First-principles data

InGaAlTe$_3$ (indium gallium aluminum telluride) (Cm, monoclinic), +1.6% biaxial strain in the (001) plane by HSE06+D3 => computed band-gap energy 1.83 eV
Hg$_5$Sn$_2$S$_7$ (mercury tin sulfide) (C2/m, monoclinic), at 2 GPa by HSE => computed band-gap energy 0.00 eV
Li5SbO5 (C2/m) by HSE => computed band-gap energy 4.98 eV
Al$_2$Ir$_2$FeMnNb$_2$ (P-4m2, tetragonal), +1.5% biaxial strain in the (001) plane by HSE => computed band-gap energy 0.00 eV
BaSrSc$_2$F$_{10}$ (barium strontium scandium fluoride) (C2, monoclinic) by rSCAN => computed band-gap energy 7.16 eV
Sr-Cu compound SrCu (P6$_3$/mmc, hexagonal) by HSEsol => computed band-gap energy 0.00 eV
Hf5SSe4Te5 (P3m1) by r²SCAN+rVV10 => computed band-gap energy 0.00 eV
CCl$_2$F$_2$ (Fdd2, orthorhombic) by evGW@r²SCAN => computed band-gap energy 11.16 eV
ferrocene (C$_{10}$H$_{10}$Fe) (P2$_1$/c, monoclinic), at 4 GPa by TASK => computed band-gap energy 3.28 eV
InAl$_3$P$_4$S$_{12}$Se$_4$ (P1, triclinic), on the lattice of Al3GaP4S12Se4 by r²SCAN => computed band-gap energy 2.34 eV
C$_{14}$H$_{12}$F$_4$I$_2$N$_2$ (P2$_1$/c, monoclinic) by HSE06+D3 => computed band-gap energy 4.44 eV
Zn$_2$Ag$_3$CuSi$_2$S$_8$ (P1, triclinic), +2% uniaxial strain along [010] by WC => computed band-gap energy 1.38 eV
ScCuSe$_2$ (scandium copper selenide) (R-3m, rhombohedral) by HSE => computed band-gap energy 2.00 eV
Pt$_7$Ge (platinum germanide) (Fm-3m, cubic) by AM05 => computed band-gap energy 0.00 eV
Cd$_4$MgS$_3$Te$_2$ (R3m, rhombohedral), -3% uniaxial strain along [0001] by GGA-PBEsol => computed band-gap energy 0.27 eV
CuThSbO (P4/nmm, tetragonal) by sX-LDA => computed band-gap energy 0.00 eV
Ga$_2$AlN$_3$ (gallium aluminum nitride) (P3m1, trigonal), -1% biaxial strain in the (0001) plane by GLLB-SC => computed band-gap energy 4.06 eV; vs measured: Ga2AlN3 (alloy, P63mc): band gap = 4.09 eV (film, photoluminescence peak)
Na4Li4HfTiO8 (P-1) by HSE => computed band-gap energy 4.47 eV
Al$_3$Ga$_4$P$_3$As$_4$ (Imm2, orthorhombic) by HSE => computed band-gap energy 2.02 eV
Y3Pd2Cd (P4/mmm) by GGA-PBEsol => computed band-gap energy 0.00 eV
MgSn$_2$P$_2$ (magnesium tin phosphide) (R-3m, rhombohedral) by LDA (VWN) => computed band-gap energy 0.00 eV
tetragonal YSi$_2$, +1% biaxial strain in the (110) plane by MN12-SX => computed band-gap energy 0.00 eV; vs measured: unstrained YSi2 (phase not stated): band gap = 0 eV (metallic, no gap)
Co-Ru-Cu-Al compound CoRuCuAl$_2$ (P4mm, tetragonal), +1.8% shear strain between [001] and [100] by HSE => computed band-gap energy 0.00 eV
Cr$_2$CN (Pmmn, orthorhombic) by r²SCAN => computed band-gap energy 0.00 eV